Calculated properties

Within r2SCAN, ordered SrZr$_{0.5}$Ti$_{0.5}$O$_3$ (P4/mmm) is found to have a computed E$_g$ (direct) of 2.506 eV. An isolated sheet of HfSSe was studied in rSCAN (remark: doubtful), where its electron affinity χ equals 4.96 eV. Pb$_3$Ge$_5$ (Cm) was studied in LAK, where its near-Fermi-level density of states (DOS, window half-width ≈ 0.2 eV) equals 0.399 states/eV per atom. AlB2-type ZrB$_2$ (P6/mmm) was studied in PET-OMAD-S (machine-learned potential), where its lowest zone-center optical phonon frequency (negative if imaginary) equals 441.5 cm^-1. TiSiC$_2$ (Cm) (+1.6% equibiaxial strain in (001)) was studied in HSEsol, where its computed E$_g$ (direct) equals 1.642 eV. Ag$_3$MnI$_6$O$_{18}$ (P-1) was studied in PBE+U, where its lattice constant a equals 6.673 Å, its b lattice parameter equals 7.005 Å and its unit-cell edge length c equals 10.22 Å. LiInCl$_2$ (R-3m) (external pressure of 9 GPa) was studied in revPBE+D3, where its atomic volume equals 18.4 Å^3/atom. Within HSE06@PBE, wurtzite ZnO (P6$_3$mc) (uniaxial strain ∥ [11-20]: +0.75%) is found to have a computed E$_g$ (direct) of 2.569 eV. Experiment gives unstrained ZnO (wurtzite, P63mc) a band gap of 3.37 eV. LaBi2O4Cl (P4/mmm) was studied in PBE+U, where its atomic volume equals 18.4 Å^3/atom. NiCuAl$_2$ (P2/m) was studied in PBE, where its near-Fermi-level density of states (DOS, window half-width ≈ 0.2 eV) equals 0.361 states/eV per atom and its average Fermi velocity equals 6.705 10⁵ m/s. FeNi$_6$O$_8$ (R-3m) was studied in PBE+U, where its ΔE$_f$ equals -1.25 eV/atom. Within PBEsol, NiFe (P-6m2) is found to have a magnetic moment of 1.52 μB per atom. When Fe0.5Ni0.5 (alloy, Fm-3m) is measured, the saturation moment per atom is 1.65 μB (magnetisation).